Task: estimate the PBE+D3(BJ) result for Bi₃SeTe₂ in P3m1 (+0.5% isotropic strain within the (0001) plane).
Answer: lattice constant a 4.383 Å, lattice constant c 23.20 Å, density 8.270 g/cm³, mean distance to the nearest neighbour 3.041 Å, shortest distance from Se to its first shell of neighbours 2.916 Å and longest distance from Se to its first shell of neighbours 2.932 Å

Task: estimate the DFT-PBE result for Pb₂S₆ScTa in Pmma.
Answer: calculated band gap 0.51 eV

Q: What does DFT-PBE give for scandium tantalate (ScTaO₄) in P2₁ (uniaxial [100] strain of +1%)?
A: The volume is 11.2 Å³ per atom.

Task: estimate the PET-OMat-S (machine-learned potential) result for CoCu in P3m1.
Answer: formation energy 0.06 eV per atom

When unstrained PtAl2 (Fm-3m) is measured, the volume is 17.20 Å³/atom (diffraction).
Task: estimate the MEAM (force field) result for fluorite-type platinum dialuminide in Fm3̄m (-2% isotropic strain within the (001) plane).
Answer: volume 18.7 Å³ per atom

Experiment gives unstrained Ga2O3 (C2/m) a volume of 10.44 Å³/atom (273 K, diffraction).
Q: What does GFN1-xTB (tight binding) give for beta-gallium(III) oxide in C2/m (+3% isotropic strain within the (001) plane)?
A: The volume is 11.7 Å³ per atom.

Task: estimate the rev-vdW-DF2 result for HfMoSe4 in P-3m1.
Answer: density of states within about 0.4 eV of the Fermi level 0.183 states/eV per atom

Q: What does DFT-PBEsol give for Al₂BaO₆Sn in I4̄2m?
A: The calculated band gap is 0.79 eV.

Experiment gives C (P63/mmc) at ambient pressure a volume of 5.66 Å³/atom (diffraction).
Q: What does PBEsol+D3 give for lonsdaleite (carbon) (pressure: 2 GPa)?
A: The volume is 5.6 Å³ per atom.

Task: estimate the PET-OMat-S (machine-learned potential) result for CdSSeZn in P3m1 (-1% isotropic strain within the (0001) plane) (remark: without LO-TO splitting).
Answer: highest zone-center phonon frequency 262 cm⁻¹

Q: What does DFT-PBEsol give for O₂PbSeZr in P4/mmm?
A: The lowest optical phonon at the zone centre (negative if imaginary) is -193.4 cm⁻¹.

Q: What does RPBE give for SnZrO3 in Pm-3m (started as Pmmm)?
A: The volume is 14.8 Å³ per atom.

Task: estimate the DFT-PBE result for CuP₂Si in I4̄2d (+2.4% isotropic strain within the (001) plane).
Answer: volume 18.6 Å³ per atom

Experiment gives W (Im-3m) a bulk modulus of 300 GPa (single crystal, from elastic constants).
Q: What does DFT-PBEsol give for tungsten (W) in Im3̄m?
A: The bulk modulus is 335 GPa.

Q: What does MACE-MPA-0 (machine-learned potential) give for Al₄NPSb₂ in R3m?
A: The volume is 21.8 Å³ per atom.

Q: What does MACE-MPA-0 (machine-learned potential) give for CaO₆Sc₂Zr in P2₁/c?
A: The bulk modulus is 106 GPa.

Task: estimate the SevenNet-0 (machine-learned potential) result for Li2NbBiO6 in R3.
Answer: elastic constant C44 12.31 GPa, Poisson's ratio (Hill average) 0.337, longitudinal speed of sound in a polycrystal 4.149 km/s, transverse speed of sound in a polycrystal 2.055 km/s and elastic Debye temperature 296.8 K

Task: estimate the DFT-PBE result for CrMnGe in Ima2.
Answer: largest spin moment on one atom 2.720 μB

Q: What does PET-OMat-S (machine-learned potential) give for L11 NiCu in R-3m (at 1.5 GPa) (remark: without LO-TO splitting)?
A: The highest zone-center phonon frequency is 294 cm⁻¹.

Task: estimate the DFT-PBE result for C₂Fe₂Y in Fddd.
Answer: largest spin moment on one atom 0.000 μB

Task: estimate the DFT-PBEsol result for Ti4GeSi7 in C2 (+3% uniaxial strain along [001], other dimensions held).
Answer: mean distance to the nearest neighbour 2.575 Å, shortest distance from Si to its first shell of neighbours 2.540 Å and longest distance from Si to its first shell of neighbours 3.262 Å

Task: estimate the PET-MAD-S 1.6 (machine-learned potential) result for AlN₂Y in R3̄m.
Answer: formation energy -1.51 eV per atom

Q: What does DFT-PBEsol give for Mg3Pb5S7Se in R3m (-0.8% biaxial strain in the (0001) plane)?
A: The energy relative to the unstrained cell is 0.857 meV/atom and the mean in-plane stress, positive in tension is -0.700 GPa.

Task: estimate the rev-vdW-DF2 result for CuO₆Sn₅ in P4mm (+1.2% isotropic strain within the (001) plane).
Answer: density of states within about 0.4 eV of the Fermi level 0.150 states/eV per atom, energy relative to the unstrained cell 2.603 meV/atom and mean in-plane stress, positive in tension 2.105 GPa

When FeGe (P6/mmm) is measured, the ordered moment is 1.7 μB (hexagonal, for Fe, neutron diffraction).
Q: What does AM05 give for hexagonal iron germanide in P6/mmm?
A: The density of states within about 0.2 eV of the Fermi level is 0.799 states/eV per atom, the spin polarisation near the Fermi level is -58.79 % and the largest spin moment on one atom is 1.332 μB.

Q: What does DFT-PBE give for SnSiO4 in Cmmm (+0.8% biaxial strain in the (001) plane) (remark: without LO-TO splitting)?
A: The highest zone-center phonon frequency is 792 cm⁻¹.

Task: estimate the PBE+D3(BJ) result for AlB₇N₈ in Cm (pressure: 1 GPa).
Answer: longest distance from N to its first shell of neighbours 1.521 Å and change in volume -3.401 %

Q: What does rSCAN give for AlBN₂ in P6̄m2?
A: The mean electron effective mass is 0.50 electron masses.

Task: estimate the DFT-r2SCAN result for C₄HfSi₃ in P3m1 (pressure: 5 GPa).
Answer: lattice constant a 3.152 Å, lattice constant c 21.13 Å, density 5.675 g/cm³, mean distance to the nearest neighbour 1.917 Å, shortest distance from C to its first shell of neighbours 1.857 Å and longest distance from C to its first shell of neighbours 2.156 Å

Q: What does DFT-PBE give for Au₂FeNi in P4/mmm (remark: not the ground state)?
A: The formation energy is 0.14 eV per atom.

Q: What does DFT-PBE give for FeMnNi₂ in P4mm?
A: The volume is 11.0 Å³ per atom.

Task: estimate the SCAN result for a sheet of Y2C2IBr (remark: doubtful: the k-mesh, or the interpolation on it, may be too coarse).
Answer: density of states within about 0.2 eV of the Fermi level 0.304 states/eV per atom